Simulation summary

We ran r²SCAN on V2MoRu (P4/mmm) and found that its formation enthalpy is -0.31 eV per atom. When CuRhAl2 (P4/mmm) is calculated with PET-OMat-S (machine-learned potential), the volume is 13.4 Å³/atom. In the lab, Ti3Cu (P4/mmm) shows a volume of 15.53 Å³/atom (diffraction). We ran vdW-DF-cx on Ti$_{3}$Cu (Pm$\bar{3}$n, no. 223) and found that its volume is 15.1 Å³/atom. We ran HSE03 on BaSr2Au3O6 (C2/m) (remark: doubtful: the run may have ended in a false, metastable or unconverged electronic or spin state) and found that its calculated band-gap energy is 0.00 eV. When Rh$_{2}$CuAl (P4/mmm, no. 123) is calculated with r²SCAN, the ρ(300 K) is 13.9 μΩ·cm. When NbV$_{3}$O$_{10}$ (Pm, no. 6) is calculated with r2SCAN+D3(BJ), the electron effective mass is 2.73 mₑ. We ran rMS-RPBEl on Ga2NAs (P3m1) (+1% biaxial strain in the (0001) plane) and found that its volume is 17.4 Å³/atom. When HgIn$_{2}$Se$_{2}$Te$_{2}$ (C2, no. 5) is calculated with rMGGAC, the hole conductivity effective mass (directional harmonic mean) is 0.326 mₑ. When ordered HfTeSe$_{2.5}$S$_{1.5}$ (P1, no. 1) is calculated with r2SCAN+D3(BJ), the formation enthalpy is -0.83 eV per atom. We ran r²SCAN on RbHBrI (Pm) and found that its mass density is 2.876 g/cm3, its average nearest-neighbour interatomic distance is 2.216 Å, its unit-cell edge length a is 5.199 Å, its lattice parameter b is 4.915 Å, its lattice parameter c is 6.768 Å and its ∠(a, c) of the conventional cell is 101.7 degrees. When L12 FePt3 (Pm-3m) (+3% uniaxial strain along [110]) is calculated with r²SCAN (remark: not the ground state), the lowest zone-center optical phonon frequency (negative if imaginary) is 85.30 1/cm. When B8 BaO is calculated with rigid-ion Morse (force field), the volume is 20.9 Å³/atom. When CaTlSeI (R3m, no. 160) is calculated with DFT-LDA, the formation enthalpy is -1.39 eV per atom. We ran PET-OMat-S (machine-learned potential) on Pt2AgZn (P4/mmm) and found that its volume is 15.6 Å³/atom. As measured, unstrained SiC (P3m1) has a volume of 10.33 Å³/atom (diffraction). When 15R-SiC (R3m) (-1.6% uniaxial strain along [11-20]) is calculated with GGA-PBEsol, the volume is 10.2 Å³/atom. We ran r2SCAN+D3(BJ) on Mg$_{3}$Zn$_{3}$S$_{5}$Se (P3m1, no. 156) (remark: doubtful: it includes the strain energy of another functional's geometry) and found that its formation enthalpy is -1.32 eV per atom. When Fe$_{6}$ZnSi (P4/mmm, no. 123) (on the lattice of Fe6SnSi) is calculated with PET-OMat-S (machine-learned potential), the lowest zone-center optical phonon frequency (negative if imaginary) is 82.31 1/cm. We ran AM05 on SrCu$_{2}$Al$_{3}$ (P6/mmm, no. 191) and found that its mean density of states in a window of roughly ±0.2 eV centred on E$_{F}$ is 0.308 states/eV per atom. When MnFe$_{2}$Ni (R$\bar{3}$m, no. 166) is calculated with PBEsol+SOC, the net spin moment is 2.21 μ_B/atom. We ran r²SCAN on monoclinic Cu$_{2}$GeS$_{3}$ (+1% biaxial strain in the (010) plane) (remark: without LO-TO splitting) and found that its maximum zone-center phonon frequency (no LO-TO splitting) is 391 1/cm. When ordered BiTeI$_{0.75}$Cl$_{0.25}$ (Cm, no. 8) is calculated with DFT-LDA, the hole conductivity effective mass (directional harmonic mean) is 0.538 mₑ. We ran r²SCAN on Rb2ZnSiTe4 (I-42m) and found that its electron effective mass is 0.39 mₑ. When CdAl2SeTe3 (P1) (on the lattice of ZnAl2SeTe3) is calculated with GGA-PBEsol, the calculated band-gap energy is 1.69 eV. When Nb$_{8}$Pd (I4/mmm, no. 139) is calculated with r²SCAN, the lowest zone-center optical phonon frequency (negative if imaginary) is 120.1 1/cm.